At the MS2 level, nickel orthosilicate spinel shows an enthalpy of formation of -1.83 eV/atom. As measured, it has a formation enthalpy of -328 kcal/mol, or -2.03 eV/atom (spinel, 298 K).

At the rVV10 level, monoclinic gallium telluride shows an enthalpy of formation of -0.33 eV/atom. Measurements on it find a formation enthalpy of -78.8 kJ/mol, or -0.40835 eV/atom (298 K, calorimetry).

At the r2SCAN0 level, zinc diarsenide in P2_1/c shows an enthalpy of formation of -0.28 eV/atom. In the lab, it shows a formation enthalpy of -41.8 kJ/mol (single crystal, 298.15 K).

According to vdW-DF2, wurtz-stannite CdCu2SiS4 has an enthalpy of formation of -0.57 eV/atom.

According to HSE06+D3, millerite (NiS) in R3m (remark: D3 may have made this false) has an enthalpy of formation of -0.63 eV/atom. In the lab, NiS (R3m) shows a formation enthalpy of -82 kJ/mol, or -0.425 eV/atom (millerite, 298.15 K).

According to vdW-DF-cx, rock-salt NaCl in Fm-3m has an enthalpy of formation of -1.97 eV/atom. Experiment gives NaCl (Fm-3m) a formation enthalpy of -411 kJ/mol, or -2.13 eV/atom (298 K, bomb calorimetry).

At the OFR2 level, gold(I) iodide in P4_2/ncm shows an enthalpy of formation of -0.03 eV/atom. In experiments on AuI (P42/ncm), the formation enthalpy is 0 eV/atom (powder, 298.15 K, evaluated thermochemical table).

At the revPBE level, O'3-sodium nickel oxide shows an enthalpy of formation of -0.99 eV/atom.

At the SCAN level, manganese tetraboride in P2_1/c shows an enthalpy of formation of -0.20 eV/atom.

According to r2SCAN+rVV10, gold monoselenide in C2/m has an enthalpy of formation of -0.09 eV/atom. In the lab, it shows a formation enthalpy of -9.008 kJ/mol, or -0.04668 eV/atom.

At the SCAN level, Cu2SrO2 in I4_1/amd shows an enthalpy of formation of -1.53 eV/atom.

At the revPBE+D3 level, AgHf in P4/nmm shows an enthalpy of formation of -0.12 eV/atom.

At the r2SCANh level, bismuth zinc oxyborate in Pba2 shows an enthalpy of formation of -1.94 eV/atom.

According to r2SCAN+D3, zinc blende cadmium selenide has an enthalpy of formation of -0.74 eV/atom. In experiments on CdSe (P63mc), the formation enthalpy is -140 kJ/mol (298 K, thermochemical tables).

According to r2SCAN-L, L12 FePd3 in Pm-3m has an enthalpy of formation of -0.10 eV/atom. When it is measured, the formation enthalpy is -63.99 kJ/mol (high-temperature direct synthesis calorimetry).

At the r2SCAN+D4 level, AuBe5-type Ni5Zr shows an enthalpy of formation of -0.29 eV/atom. Experiment gives it a formation enthalpy of -209.9 kJ/mol (powder, calorimetry).